Simulation summary

Q: What does PBE give for ordered Cd0.75Hg0.25Te in R3m?
A: The lattice constant a is 4.689 Å and the lattice parameter c is 45.88 Å.

Task: estimate the PBE result for ordered Sn0.25Si0.25Ge0.5 in Cm.
Answer: mean nearest-neighbour (NN) distance of tin for a coordination number of 4 2.658 Å

Q: What does r²SCAN give for an atomically thin sheet of As2Se3?
A: The electron affinity χ is 3.71 eV.

Q: What does LAK give for a neutral Al vacancy (next to 4 As) in Al3PAs2 in P3m1 (24-atom cell, from the pure elements) (remark: doubtful: it includes the strain energy of another functional's geometry)?
A: The formation energy E_f is 4.36 eV.

Measurements on WS2 (R3m) find an electron affinity of 3.62 eV (film, 1 layer, inverse photoemission with UPS).
Task: estimate the LDA result for an atomically thin sheet of 2H-WS2 in P63/mmc (2 layers).
Answer: electron affinity χ 4.20 eV

Task: estimate the LDA result for the In_P⁰ defect (site 1 of 3) in ordered InP0.75As0.25 in R3m (32-atom cell).
Answer: net μ_spin per cell 0.000 μB and largest local magnetic moment (spin contribution) 0.000 μB

Q: What does SevenNet-0 (machine-learned potential) give for MoTaSe4 in C2/m (remark: doubtful: it includes the strain energy of another functional's geometry)?
A: The formation enthalpy is -0.76 eV/atom.

Task: estimate the PBE result for the (11-20) surface of ScTlS2 in P63/mmc (5.7 Å film).
Answer: valence band maximum below the vacuum level 4.42 eV

Experiment gives bulk Si3N4 (amorphous) a band gap of 5.0 eV (stoichiometric).
Task: estimate the r²SCAN result for beta-Si3N4(0001) surface (7.3 Å film).
Answer: calculated band gap 2.37 eV

Q: What does PBE give for the (100) surface of RhGe in Pnma (8.6 Å film)?
A: The density of electronic states g(E) within roughly 0.2 eV on either side of the Fermi level is 0.673 states/eV per atom.

Task: estimate the PBEsol result for CaZrO3 in P3m1 (remark: doubtful).
Answer: hole eff. mass (directional harmonic avg.) 2.373 mₑ

Task: estimate the PBE result for As substituting for Si (next to 3 Cr, 5 Ge and 2 W) in WCrGe2Si2 in Amm2 (1 in 12).
Answer: lattice constant a 4.581 Å, unit-cell parameter b 4.584 Å, lattice parameter c 7.983 Å, mean distance between the dopant and its 10 nearest neighbours 2.689 Å and volumetric strain based on volume per atom 0.780 %

Q: What does PBE+D3(BJ) give for an atomically thin sheet of HfTaSe4 in P2/m (1 layer)?
A: The electron work function is 4.80 eV.

Task: estimate the PET-OMat-S (machine-learned potential) result for the (11-20) surface of RuIrSi4 in R-3m (7.6 Å film).
Answer: E_surf 1.27 J/m^2

Task: estimate the r²SCAN result for the S_Se⁰ defect (site 2 of 2) in Hg6SSe2Te3 in P3m1 (36-atom cell, from the pure elements).
Answer: formation energy E_f 0.19 eV

Q: What does r²SCAN give for HgCd2SeTe2(11-20) surface in P3m1 (6.8 Å film)?
A: The electron affinity χ is 4.13 eV.